| Compound | Space group | System | Method | Remark | Resistivity at 300 K [μΩ cm] | expt. |
|---|---|---|---|---|---|---|
| C3 Ta2 Zr1 | I4/mmm, no. 139 | - | GGA-PBEsol | - | 19 | - |
| Ni3In2S2 | R-3m | - | GGA-PBEsol | - | 32 | - |
| B2 YRh | - | - | r²SCAN | - | 6 | - |
| hcp Sc | P6_3/mmc, no. 194 | - | GGA-PBEsol | - | 41 | resistivity = 55 μΩ cm (293 K) |
| B2 Zr1 | P6/mmm, no. 191 | in the TaB2 lattice | r²SCAN | - | 3 | unstrained B2 Zr1 (P6/mmm): resistivity = 9.2 μΩ cm (298 K) |
| Mo1 Ru1 | R-3m, no. 166 | - | GGA-PBEsol | - | 15 | - |
| AlB2-type MgB2 | - | uniaxial [11-20] strain of -1% | GGA-PBEsol | - | 6 | unstrained MgB2 (P6/mmm): resistivity = 9.6 μΩ cm (polycrystal, 300 K) |
| Mo2AsB | P-6m2 | - | r²SCAN | - | 26 | - |
| CaRh2P2 | I4/mmm | - | GGA-PBEsol | - | 55 | - |
| C3 Nb2 Ta1 | P-3m1, no. 164 | - | GGA-PBEsol | - | 19 | - |
| AlB2-type TiB2 | - | (0001) biaxial strain, ε = -3% | r²SCAN | - | 5 | unstrained TiB2 (C32 hexagonal, P6/mmm): resistivity = 9 μΩ cm |
| F1 Na2 | P-3m1, no. 164 | - | r²SCAN | - | 5 | - |
| C1 N2 Nb2 V1 | P-6m2, no. 187 | - | r²SCAN | - | 19 | - |
| C15 YIr2 | Fd-3m | - | r²SCAN | - | 74 | - |
| hcp Cd | P6_3/mmc, no. 194 | uniaxial [0001] strain of +0.8% | r²SCAN | - | 16 | unstrained Cd (P63/mmc): resistivity = 6.8 μΩ cm (polycrystal, 273 K, handbook value) |
| Mo1 N2 Ta1 | Imm2, no. 44 | - | GGA-PBEsol | - | 21 | - |
| AlB2-type ScB2 | P6/mmm | - | GGA-PBEsol | - | 8 | resistivity = 55 μΩ cm |
| B2 CoAl | - | (001) biaxial strain, ε = +0.8% | GGA-PBEsol | - | 4 | unstrained CoAl (Pm-3m): resistivity = 14 μΩ cm (295 K) |
| Nb2AlC MAX phase | P63/mmc | - | GGA-PBEsol | - | 16 | resistivity = 29 μΩ cm (300 K) |
| Al | Fm-3m, no. 225 | (001) biaxial strain, ε = +0.75% | r²SCAN | doubtful: the k-mesh, or the interpolation on it, may be too coarse | 2 | unstrained Al (fcc, Fm-3m): resistivity = 2.7 μΩ cm (bulk) |
| Al2 C1 N1 Ti4 | P-3m1, no. 164 | - | GGA-PBEsol | - | 30 | Ti2AlC0.5N0.5 (alloy, 211 MAX phase, P63/mmc): resistivity = 36 μΩ cm (300 K) |
| Cu1 Ir1 | P-3m1, no. 164 | in the RuIr lattice | GGA-PBEsol | - | 13 | - |
| Al1 Na1 Si1 | P4/nmm, no. 129 | - | GGA-PBEsol | doubtful | 94 | resistivity = 19700 μΩ cm (tetragonal anti-PbFCl type, along c, 300 K, electrical transport) |
| Mg2 Ni3 P1 | R-3m, no. 166 | - | GGA-PBEsol | - | 15 | - |